Simulation summary

r2SCAN meta-GGA run on Ni2RhTe4 (space group P-1) finished: heat of formation = -0.29 eV per atom
HSE06 hybrid DFT run on InIBr (space group C2) finished: computed min. direct gap = 3.18 eV, computed band gap in the presence of spin-orbit coupling = 2.67 eV, computed lowest direct energy gap with spin–orbit effects = 3.11 eV
r2SCAN meta-GGA run on Sc4Pd3Cu (space group P4/mmm) (remark: metallic, and in good metals electrons carry most of the heat) finished: κ_e (Wiedemann–Franz, 300 K) = 47 W/mK, bulk/shear modulus ratio = 2.62, speed of sound (longitudinal) = 5.11 km/s, S-wave velocity V_S = 2.57 km/s, mean sound speed = 2.89 km/s, θ_Debye = 330 K, κ_ph,min = 0.84 W/mK
r2SCAN meta-GGA run on AgWAsO6 (space group P-31c) finished: G-modulus = 27.4 GPa, E-modulus = 74.5 GPa, Poisson's ratio = 0.36, mass density = 6.77 g/cm^3, inverse volume compressibility = 62.8 GPa, universal anisotropy factor A_U = 3.7
HSE06 hybrid DFT run on C18H10Cl2N2O2 (space group P-1) finished: computed min. direct gap = 1.82 eV, computed band gap in the presence of spin-orbit coupling = 1.77 eV
r2SCAN meta-GGA run on Ni2GaSe3 (space group Cc) finished: partial DOS of Ni 3d states at E_F per eV and Ni atom = 0.24, partial DOS of Ga 4s states at E_F per eV and Ga atom = 0.004, partial DOS of Ga 4p states at E_F per eV and Ga atom = 0.012, partial DOS of Se 4p states at E_F per eV and Se atom = 0.043
r2SCAN meta-GGA run on ZrRhCu2 (space group I-4m2) finished: real part of the relative permittivity at 633 nm = 12, dielectric loss factor ε″ at 633 nm wavelength = 28
r²SCAN+U shifted to the HSE06 gap run on ZnFe2(PO4)2 (space group C2/c) finished: absorption threshold for vertical transitions at α = 1 μm⁻¹ = 3.96 eV, computed onset energy in excess of the band gap E_g = 0.69 eV, absorption threshold for vertical transitions at α = 10 μm⁻¹ = 6.06 eV, direct-transition absorption coefficient α(589 nm) = 0.00 per μm, limiting efficiency of a 0.5-micrometre-thick solar cell based on the direct absorption spectrum = 0.2 %
r2SCAN meta-GGA run on Ca2In3Sn (space group Pmm2) finished: average Bader charge of Ca = 1.31 e, average Bader charge of In = -0.58 e, average Bader charge of Sn = -0.86 e
r2SCAN meta-GGA run on Pd5GeBi (space group P4/mmm) finished: Pd 4d electron count per atom (filled states) = 9.3, centre of gravity of the occupied Pd 4d states with respect to the Fermi energy = -3.12 eV, Ge 4s electron count per atom (filled states) = 1.4, centre of gravity of the occupied Ge 4s states with respect to the Fermi energy = -9.83 eV, Ge 4p electron count per atom (filled states) = 2.7, centre of gravity of the occupied Ge 4p states with respect to the Fermi energy = -4.23 eV
r2SCAN meta-GGA run on Y2RuCu3Ga4 (space group P-4m2), 99Ru Mössbauer spectrum finished: ruthenium isomer shift referenced to metallic ruthenium = -0.38 mm/s, Mössbauer quadrupole coupling of ruthenium = -0.22 mm/s, V_zz at the Ru nucleus = -2.78 ×10²¹ V/m², EFG asymmetry parameter η at the Ru site = 0.00
r²SCAN+rVV10 shifted to the HSE06 gap run on KBa4As3O (space group I4/mcm) finished: computed onset energy in excess of the band gap E_g = 0.21 eV, absorption threshold for vertical transitions at α = 10 μm⁻¹ = 2.66 eV, direct-transition absorption coefficient α(589 nm) = 1.0 per μm, limiting efficiency of a 0.5-micrometre-thick solar cell based on the direct absorption spectrum = 18.1 %
r2SCAN meta-GGA run on SrH2 (space group P63/mmc) finished: G-modulus = 26.7 GPa, E-modulus = 65.8 GPa, Poisson's ratio = 0.23, mass density = 3.58 g/cm^3, inverse volume compressibility = 38.3 GPa, universal anisotropy factor A_U = 0.65 [experimental value: bulk modulus = 42.4 GPa (extrapolated to zero pressure from above about 7 GPa, at room temperature, by x-ray diffraction under compression, on a powder); SrH2 (distorted PbCl2 type, Pnma): density = 3.27 g/cm³]
r2SCAN meta-GGA run on ZrIrCu2 (space group I4/mmm) finished: plasma frequency = 4.81 eV, rms band velocity at the Fermi level = 6.42 ×10⁵ m/s, ρ·λ = 15.2 ×10⁻¹⁶ Ω m², lowest Drude plasma frequency = 3.91 eV, largest principal value of ω_p = 5.21 eV, resistivity × MFP along the best axis = 12.9 ×10⁻¹⁶ Ω m²
r2SCAN meta-GGA run on Ca2Cu5Si3 (space group Ibam) finished: bare intraband plasma frequency ħω_p = 3.83 eV, minimum Drude plasma frequency over polarization directions = 3.35 eV, energy of the lowest plasmon mode = 14.33 eV, plasmonic figure of merit −ε′/ε″ at 633 nm = 0.88, solar absorptance α_s (opaque) = 32 %, luminous transmittance of a 10 nm thick film = 40 %
r²SCAN+rVV10 run on Sr3YS4 (space group Cmmm) finished: interband contribution to ε_2 at 3 eV = 0.15, interband contribution to ε_2 at 5 eV = 3.8
r²SCAN+rVV10 run on Y7MnCl12 (space group R-3) finished: largest spin magnetic moment in an atom-centered sphere = 2.78 Bohr magnetons
r²SCAN+rVV10 run on Y6GeBi2Te3 (space group C2/m) finished: real part of the relative permittivity at 633 nm = 9.5, dielectric loss factor ε″ at 633 nm wavelength = 8.5
r²SCAN shifted to the HSE06 gap run on RbKNbF6 (space group P-31c) finished: computed onset energy in excess of the band gap E_g = 4.40 eV, absorption threshold for vertical transitions at α = 10 μm⁻¹ = 8.21 eV, direct-transition absorption coefficient α(589 nm) = 0.00 per μm, limiting efficiency of a 0.5-micrometre-thick solar cell based on the direct absorption spectrum = 0.4 %
r2SCAN meta-GGA run on NiAs-type MnSe (space group P63/mmc) finished: Mn 3d electron count per atom (filled states) = 5.4, barycentre of the filled part of the Mn 3d band referenced to the valence band edge E_v = -3.21 eV, Se 4p electron count per atom (filled states) = 5.0, barycentre of the filled part of the Se 4p band referenced to the valence band edge E_v = -3.42 eV
r2SCAN meta-GGA run on AuCu3-type LuPd3 finished: perceptual lightness L* = 74, colour parameter a* = -3, CIELAB yellow-blue coordinate b* = -9, colour coordinate C* (CIELAB) = 10
r2SCAN meta-GGA run on Nb14S5 (space group Pnma) finished: density of states at the Fermi level = 0.50 per eV per atom
r2SCAN meta-GGA run on Ti4SiAsN2 (space group P-6m2) finished: partial DOS of Ti 3d states at E_F per eV and Ti atom = 0.70, partial DOS of Si 3p states at E_F per eV and Si atom = 0.24, partial DOS of As 4s states at E_F per eV and As atom = 0.015, partial DOS of As 4p states at E_F per eV and As atom = 0.11, partial DOS of N 2p states at E_F per eV and N atom = 0.055
r2SCAN meta-GGA run on Sc3Pd5In (space group P63/mcm) finished: λ at the reflectance dip = 500 nm, reflectance at the dip minimum = 39 %
r2SCAN meta-GGA run on Na2LaHgF8 (space group P-1) finished: V_zz at the Na nucleus = 0.57 ×10²¹ V/m², EFG asymmetry parameter η at the Na site = 0.51, Na quadrupolar coupling magnitude = 1.44 MHz, highest nuclear quadrupole resonance frequency of sodium = 0.750 MHz, V_zz at the La nucleus = 12.3 ×10²¹ V/m², EFG asymmetry parameter η at the La site = 0.38
r2SCAN meta-GGA run on Ti5Si2Bi (space group I4/mcm) finished: Bi 6p electron count per atom (filled states) = 3.7, centre of gravity of the occupied Bi 6p states with respect to the Fermi energy = -3.51 eV
r²SCAN with spin–orbit coupling run on Na2Au2P2S6 (space group C2) finished: E_g (r2SCAN+SOC) = 2.02 eV
r2SCAN meta-GGA run on TaNiAs2 (space group P-3m1) finished: Fermi-level DOS including spin-orbit effects = 0.50 per eV per atom
HSE06 hybrid DFT run on Ba3SbO (space group Cmcm) finished: computed band gap in the presence of spin-orbit coupling = 0.00 eV
r2SCAN meta-GGA run on SrMgPt2Al (space group I-4m2) finished: bare intraband plasma frequency ħω_p = 5.31 eV, minimum Drude plasma frequency over polarization directions = 5.18 eV, energy of the lowest plasmon mode = 12.23 eV, plasmonic figure of merit −ε′/ε″ at 633 nm = 0.51, solar absorptance α_s (opaque) = 36 %, luminous transmittance of a 10 nm thick film = 37 %
r²SCAN shifted to the HSE06 gap with spin–orbit coupling run on TlInI2 (space group Amm2) finished: a-axis refractive index at 589 nm = 3.60, RI at 589 nm (along b) = 3.26, n (E ∥ c, λ = 589 nm) = 3.30
r2SCAN meta-GGA run on PbAl4O7 (space group Pmn21) finished: electron band mass = 0.66 m_e